Calculations on Hf5Mg [P4/mmm] with TM yield an average volume per atom of 21.9 Å3/atom.
Calculations on LaInTe2 [R3m] with DFT-PBEsol yield a calculated electronic band gap of 0.30 eV.
When unstrained CaSi2 (layered Zintl phase, R-3m) is measured, the highest zone-centre phonon is 415 cm⁻¹ (powder, Raman spectroscopy). Calculations on CaSi2 [P6/mmm] (on the lattice of BaSi2) with DFT (r2SCAN) (remark: without LO-TO splitting) yield a highest-frequency Γ mode without LO–TO splitting of 428 cm⁻¹.
With DFT (r2SCAN), we obtain for Co2ScZr [Fm-3m] a lowest ω_opt(Γ) (< 0 if imaginary) of 175.0 cm⁻¹.
Calculations on BiLaO4 [I41/a] with DFT-PBEsol yield a lowest ω_opt(Γ) (< 0 if imaginary) of 46.89 cm⁻¹.
With MACE-MPA-0 (machine-learned potential), we obtain for BaCoIr2 [R3m] (remark: without LO-TO splitting) a highest-frequency Γ mode without LO–TO splitting of 188 cm⁻¹.
Calculations on GaInO2 [C2/c] with hybrid DFT (HSE06) yield a calculated electronic band gap of 0.00 eV.
With DFT (LDA), we obtain for PtF2Br2 [Cmmm] a formation energy of -1.17 eV/atom.
With r2SCAN+rVV10, we obtain for Pb2S3Tl2 [C2/m] ((001) in-plane biaxial strain of -2%) (remark: without LO-TO splitting) a highest-frequency Γ mode without LO–TO splitting of 256 cm⁻¹.
With PET-OMAD-S (machine-learned potential), we obtain for Nb2AuC [R3m] a C44 of 65.29 GPa, a Hill-averaged Poisson ratio of 0.344, a longitudinal wave velocity of the polycrystalline aggregate of 4.944 km/s, a polycrystalline transverse sound velocity of 2.409 km/s and a ΘD (elastic) of 329.9 K.
Calculations on Bi3Cd3GaIn2S3 [Cm] with hybrid DFT (HSE06) yield a calculated electronic band gap of 0.00 eV.
Calculations on Pb3CdSe2Te2 [R3m] with DFT-PBEsol yield a directional harmonic mean hole mass ⟨1/mh*⟩⁻¹ of 0.466 m_0.